| Formula | Space group | System | Functional | Result | experiment |
|---|---|---|---|---|---|
| Cu2HgSnSe2S2 | Fmm2, No. 42 | - | HSE06 with spin–orbit coupling | undoped conductivity over relaxation time (a, 300 K) 3.4e-05 ×10¹⁸ per Ω m s; undoped conductivity over relaxation time (a, 600 K) 0.020 ×10¹⁸ per Ω m s; undoped conductivity over relaxation time (a, 900 K) 0.21 ×10¹⁸ per Ω m s; undoped conductivity over relaxation time (b, 300 K) 3e-05 ×10¹⁸ per Ω m s; undoped conductivity over relaxation time (b, 600 K) 0.019 ×10¹⁸ per Ω m s; undoped conductivity over relaxation time (b, 900 K) 0.20 ×10¹⁸ per Ω m s | - |
| HgC12N6H8Br2 | P-1, No. 2 | - | r2SCAN and r2SCAN+rVV10 | electronic permittivity 3.57; ionic permittivity 1.55; refractive index 1.89; birefringence 0.410; reflectance below the gap 0.095; electronic polarisability 38.8 Å³ per formula unit | - |
| LuBi3O6 | R-3, No. 148 | holes in the valence band | HSE06 with spin–orbit coupling | highest power factor over relaxation time (300 K) 11 ×10¹⁰ W/(m K² s); highest power factor over relaxation time (600 K) 12 ×10¹⁰ W/(m K² s); highest power factor over relaxation time (900 K) 14 ×10¹⁰ W/(m K² s) | - |
| MoAl5 | P6322, No. 182 | - | r2SCAN | volume 15.1 Å³ per atom | volume 15.43 Å³/atom (diffraction) |
| Sr2CuTeO6 | I4/m | - | r2SCAN | rms displacement at 298 K (O, c) 0.111 Å; rms displacement at 298 K (O, perpendicular to c) 0.089 Å | - |
| 1T-SiTe2 | P-3m1 | - | PBEsol with spin–orbit coupling | superconducting gap 0.49 meV; gap spread 29 %; London penetration depth 69 nm; coherence length 140 nm; Sommerfeld coefficient with phonon enhancement 5.7 mJ/(K² mol of formula units); states of both spins at Fermi level 0.45 per eV per atom | - |
| orthorhombic CsAgCl2 | - | - | r2SCAN+rVV10 | isochoric specific heat at 298 K 0.312 J/(g K) | - |
| chalcopyrite silver aluminum selenide | I-42d, No. 122 | - | r2SCAN | mean on site force constant (Ag) 45 N/m; mean on site force constant (Al) 168 N/m; mean on site force constant (Se) 136 N/m | - |